Computed values

Within DFT (LDA), Y substituting for Mg (site 1 of 3) in MgZnO2 in P3m1 (1 in 9) is found to have a unit-cell parameter a of 3.283 Å, a c of 15.20 Å, an average distance from the dopant site to its 4 nearest neighbors of 2.140 Å and a ΔV_atom/V_atom of 3.145 %.
half-Heusler NbFeSb was studied in DFT-PBEsol, where its unit-cell parameter a equals 5.886 Å. In the lab, it shows a = 5.949 Å (polycrystal, 95.1% dense, X-ray diffraction).